{"compound": "wurtzite ZnO", "space_group": "P63mc", "system": "+0.75% shear strain between [11-20] and [1-100]", "method": "rSCAN", "computed VBM–CBM gap [eV]": 1.24, "observed": "unstrained ZnO (hexagonal, P63mc): band gap = 3.35 eV"}
{"compound": "SbCr2AlO6", "space_group": "R3", "method": "hybrid DFT (HSE06)", "computed VBM–CBM gap [eV]": 2.63}
{"compound": "In4Al3P4As3", "space_group": "R3m", "method": "DFT (PBEsol)", "computed VBM–CBM gap [eV]": 0.72}
{"compound": "TiSe2 (titanium diselenide)", "space_group": "P63mc", "system": "pressurized to 2 GPa", "method": "HSE06+D3(BJ)", "computed VBM–CBM gap [eV]": 0.00, "observed": "TiSe2 (1T, normal state (1x1x1), P-3m1) at ambient pressure: band gap = 0.08 eV (300 K, ARPES)"}
{"compound": "PuNTe", "space_group": "P4/nmm", "system": "+2% equibiaxial strain in (001)", "method": "HSE12", "computed VBM–CBM gap [eV]": 0.00}
{"compound": "Mo2Al3", "space_group": "I4/mmm", "system": "pressurized to 4.5 GPa", "method": "DFT (LDA)", "computed VBM–CBM gap [eV]": 0.00}
{"compound": "Mg2PtO4", "space_group": "Cmmm", "method": "RS-DDH", "computed VBM–CBM gap [eV]": 4.41}
{"compound": "Ag2CdGeSeTe3", "space_group": "Cm", "system": "50% unlike-species pairs, Cm ordering", "method": "DFT (PBEsol)", "computed VBM–CBM gap [eV]": 0.00}